Simulation summary

r2SCAN run on Mn3Pt (P63/mmc), +4.5% uniaxial strain along [1-100], other dimensions held finished: calculated band gap = 0.00 eV; vs experimental value: unstrained Mn3Pt (cubic L1_2, Pm-3m): band gap 0 eV (metallic, no gap)
revPBE+D3(BJ) run on rock-salt AgBr finished: electron effective mass = 0.20 electron masses; vs experimental value: electron mass 0.215 m_e
PBEsol run on lithium niobium oxide Li7NbO6 (R3), (10-10) in-plane biaxial strain of +3% finished: calculated smallest direct gap = 3.934 eV
AM05 run on W-Mo compound WMo2 (P-3m1), (0001) in-plane biaxial strain of +3.6% (remark: without LO-TO splitting) finished: highest zone-center phonon = 216 cm⁻¹
LDA run on KCrP2S7 (C2) finished: largest spin moment on one atom = 3.112 μB
rev-vdW-DF2 run on ordered Sn0.2Ge0.1Si0.7 (R3m), (0001) in-plane biaxial strain of +3% finished: volume = 24.8 Å³ per atom
SevenNet-l3i5 (machine-learned potential) run on ordered AlP0.75Sb0.25 (Amm2) finished: shear modulus (Hill average) = 33.67 GPa, Young's modulus (Hill average) = 86.37 GPa, Poisson's ratio (Hill average) = 0.283, Vickers hardness (empirical estimate) = 5.084 GPa, longitudinal speed of sound in a polycrystal = 6.160 km/s, transverse speed of sound in a polycrystal = 3.390 km/s
LDA run on InBSb2 (R3m) finished: lowest optical phonon at the zone centre (negative if imaginary) = 40.70 cm⁻¹